{"formula": "Fe₃NiAl₄", "sg": "P4/mmm", "case": "(1 1 0)-oriented surface", "xc": "DFT (r2SCAN)", "surface energy [J/m²]": 1.96}
{"formula": "NaBiS₂ (sodium bismuth disulfide)", "sg": "C2/c", "xc": "HSE06 with spin-orbit coupling", "excess of the least direct gap over the band gap by HSE06 with spin-orbit coupling [eV]": 0.00, "narrowing of HSE06's band gap by spin-orbit coupling [eV]": 0.74}
{"formula": "CsKZnPH", "sg": "Cmc2₁", "xc": "r2SCAN+rVV10", "volume [Å³ per atom]": 25.8}
{"formula": "Mg₆CoO₇", "sg": "R3̄", "xc": "hybrid DFT (HSE06)", "calculated least direct gap [eV]": 4.63, "density [g/cm³]": 4.03, "energy above competing phases [meV/atom]": 3}
{"formula": "RhZr₇Sn₁₅WO₄₈", "sg": "P1", "xc": "DFT (r2SCAN)", "energy of formation [eV per atom]": -2.27}
{"formula": "ZnZr₄N₅", "sg": "P2/m", "xc": "DFT (r2SCAN)", "energy of formation [eV per atom]": -1.55}
{"formula": "SrIrO₃", "sg": "P6₃22", "xc": "DFT (r2SCAN)", "bulk modulus [GPa]": 101, "experimental value": "SrIrO3 (Pnma): bulk modulus = 187.1 GPa"}
{"formula": "CrCo3", "sg": "P63/mmc", "xc": "OFR2", "density [g/cm³]": 9.22, "states at Fermi level [per eV per atom]": 0.55}
{"formula": "TiNbC₂", "sg": "R3̄m", "xc": "DFT (r2SCAN)", "shear modulus [GPa]": 210, "Young's modulus [GPa]": 507}
{"formula": "CdMoTeO₆ (cadmium telluromolybdate)", "sg": "P4̄2₁m", "xc": "DFT (r2SCAN)", "net moment [μB per atom]": 0.00}
{"formula": "Pd5AlTe2", "sg": "I4/mmm", "xc": "DFT (r2SCAN)", "bulk modulus [GPa]": 51}
{"formula": "Ag₃SbO₄", "sg": "P2/c", "xc": "hybrid DFT (HSE06)", "calculated band gap [eV]": 0.88}
{"formula": "Ba2Pt2AgZn", "sg": "P-4m2", "case": "(001) surface", "xc": "DFT (r2SCAN)", "work function [eV]": 1.91}
{"formula": "tetragonal barium dioxide", "xc": "r2SCAN+rVV10", "net moment [μB per atom]": 0.00}
{"formula": "Ge₄TeSe₃", "sg": "Pmn2₁", "case": "neutral Te vacancy (VTe)", "xc": "r2SCAN+rVV10", "change of the net moment by a vacancy [μB]": 0.00}
{"formula": "Bi2Ge2S5", "sg": "P-3m1", "xc": "the study of doping limits (r2SCAN+rVV10, against HSE06's band edges)", "p-type doping limit above the valence-band top [eV]": 0.78}